Computed values

MACE-MPA-0 (machine-learned potential) predicts that Zn2Cd2OTe3 (C2, monoclinic) has a bulk modulus K of 49 GPa. PET-OMAD-S (machine-learned potential) gives Cd6SeSTe4 (C2) a volume of 28.0 Å3/atom. r2SCAN meta-GGA gives chalcopyrite MgSiAs2 (under biaxial strain of -2% in the (110) plane) a lowest q = 0 optical phonon frequency ν_opt (minus sign if imaginary) of 81.72 cm⁻¹, an average lattice thermal conductivity at 300 K of 18.85 W/m·K, a lattice thermal conductivity perpendicular to the c axis at 300 K of 19.11 W/m·K, a κ_ph ∥ c at 300 K of 18.33 W/m·K and an average κ_L at 300 K (isotopically pure) of 19.08 W/m·K. DFT (PBEsol) gives the Cr-Mo-Fe compound Cr2MoFe (Fm-3m, cubic) (remark: not the ground state; doubtful) an avg. Fermi velocity v_F of 1.875 10⁵ m/s. AM05 predicts that SnZn3TeSe3 (Pm, monoclinic) has an enthalpy of formation of -0.44 eV atom⁻¹. r2SCAN meta-GGA gives BaLa2ZnO5 (I4/mcm) an enthalpy of formation of -3.07 eV atom⁻¹. optB86b-vdW predicts that BeCN2 (I-4m2, tetragonal) (remark: without LO-TO splitting) has a maximum zone-center phonon frequency (no LO-TO splitting) of 2127 cm⁻¹. Measurements on unstrained MnAl (τ, P4/mmm) find an ordered moment of 1.94 μB (for Mn). DFT (PBEsol) predicts that the Mn-Al compound MnAl (Pm-3m, cubic) (under biaxial strain of -0.8% in the (110) plane) has a DOS within ~0.2 eV of E_F of 1.056 states/eV per atom, an avg. Fermi velocity v_F of 2.616 10⁵ m/s, a spin polarization around the Fermi energy of -83.63 %, a highest spin moment of any atom of 1.828 μB and an average in-plane stress (σ_xx + σ_yy)/2 (tensile > 0) of -2.501 GPa. rev-vdW-DF2 gives Ag2NiO2 (R-3m) a magnetic moment of 0.12 μB per atom. When unstrained ZnSiP2 (I-42d) is measured, the hole mobility is 25 cm²/(V s) (295 K). PBEsol on HSE06 bands+SOC gives chalcopyrite ZnSiP2 (I-42d) (+1% biaxial strain in the (100) plane) (remark: doubtful) a directionally averaged hole mobility at 300 K of 268.7 cm2/V·s, a mean in-plane hole mobility at 300 K (plane of strain) of 264.9 cm2/V·s and a 300 K hole mobility in the direction normal to the strained plane of 276.1 cm2/V·s. In the lab, ZrSiO4 (I41/amd) shows a band gap of 6.5 eV (body-centred tetragonal, approximate). HSE06 hybrid DFT predicts that zircon (ZrSiO4) has a calculated VBM–CBM gap of 6.47 eV. DFT (PBEsol) gives the Nb-Au compound NbAu2 (Cmcm, orthorhombic) (remark: without LO-TO splitting) a maximum zone-center phonon frequency (no LO-TO splitting) of 199 cm⁻¹.